Calculated properties

At the DFT (PBE) level, elemental sulfur (P3121, #152) shows a ρ of 1.564 g/cc, a mean nearest-neighbour distance of 2.071 Å, a c lattice constant of 4.407 Å and a mean distance between the sulfur site and the 2 closest atoms of 2.071 Å. As measured, S (rhombic α, Fddd) has a density of 2.07 g/cm³ (293 K).
At the HSEsol level, iron tin fluoride (FeSnF4) (Cmmm, #65) shows a net spin moment of 0.7 Bohr magnetons per atom.
According to DFT (PBE), rutile SnO2 (P42/mnm) (+1.5% biaxial strain in the (001) plane) (remark: doubtful) has a strain energy of 4.157 meV/atom.
According to DFT (PBE), ordered Ge1.5Si1.5N4 (P-6, #174) (+2% biaxial strain in the (0001) plane, other dimensions held) has a strain energy of 13.73 meV/atom and an average of the two in-plane principal stresses (tension taken as positive) of 9.127 GPa.
According to DFT (PBEsol), Ni8CP (P4/mmm) has an average volume per atom of 12 Å³ per atom.
At the revPBE level, yttrium scandium nitride (YScN2) (P4/mmm, #123) (remark: doubtful: it includes the strain energy of another functional's geometry) shows a ΔH_f of -1.6 eV per atom.
At the BLYP level, BeMnSSe (Pmm2, #25) (remark: not the ground state) shows a hole effective mass (harmonic mean over directions) of 0.488 m_0 and a largest single-site spin moment (m_max) of 4.438 μB.
At the MACE-MPA-0 (machine-learned potential) level, Pb2ZrNbO6 (Fm-3m) shows an average volume per atom of 14 Å³ per atom.
According to DFT (PBEsol), O4SbSc (I41/amd, #141) has a ΔH_f of -2.2 eV per atom.
According to GLLB-SC, ordered Hf0.25Ti0.75O2 (Cmmm, #65) (+3% biaxial strain in the (100) plane) has a hole effective mass (harmonic mean over directions) of 2.509 m_0.
According to DFT (PBE), ordered AlP0.5As0.5 (R3m, #160) (+1.5% biaxial strain in the (0001) plane) has a strain energy of 4.982 meV/atom and an average of the two in-plane principal stresses (tension taken as positive) of 2.393 GPa.
At the DFT (PBE) level, BCCo (P-6m2, #187) shows a net spin moment of 0.6 Bohr magnetons per atom.
According to DFT (PBEsol), intermetallic RuPt2Ni (P4/mmm, #123) (-3.6% uniaxial strain along [110], other dimensions held) (remark: without LO-TO splitting) has a highest-frequency Γ mode without LO–TO splitting of 248 cm⁻¹.
At the r2SCAN meta-GGA level, nickel titanium trioxide (R3c, #161) shows a largest single-site spin moment (m_max) of 1.599 μB. In the lab, NiTiO3 (R-3) shows an ordered moment of 2.25 μB (powder, for Ni, neutron diffraction).
According to DFT (PBE), ordered InP0.5As0.25Sb0.25 (R3m, #160) has an average volume per atom of 30 Å³ per atom.
According to DFT (PBEsol), InTaN2O (C2/m) has a hole effective mass (harmonic mean over directions) of 0.382 m_0.
At the MACE-MPA-0 (machine-learned potential) level, intermetallic TiTaWAl9 (Fmm2, #42) shows an average volume per atom of 15 Å³ per atom.
At the WC level, strontium europium titanium oxide (SrEuTi2O6) (Fm-3m, #225) (at 12 GPa) shows an electronic density of states at the Fermi level N(E_F) of 0.342 states/eV per atom, a spin polarization near the Fermi level of 62.35 % and a largest single-site spin moment (m_max) of 6.554 μB.
According to r2SCAN meta-GGA, BrPb2Sb (P3m1, #156) (+0.75% biaxial strain in the (0001) plane) has a m_e* of 0.38 m_0.
At the r2SCAN meta-GGA level, indium gallium antimonide (In2GaSb3) (Cc, #9) (-1% biaxial strain in the (010) plane) shows an average volume per atom of 33 Å³ per atom.
At the DFT (PBE) level, Zr3TiO8 (I-42m) shows a hole effective mass (harmonic mean over directions) of 1.695 m_0.
According to DFT (PBEsol), GeSi2W5 (Ima2, #46) has a ΔH_f of -0.1 eV per atom.
According to SevenNet-l3i5 (machine-learned potential), HfVO4 (I41md) has a bulk modulus B of 182 GPa.
At the DFT (PBEsol) level, MoSn2 (P6222) (+1.6% biaxial strain in the (0001) plane) shows a strain energy of 7.385 meV/atom and an average of the two in-plane principal stresses (tension taken as positive) of 3.724 GPa.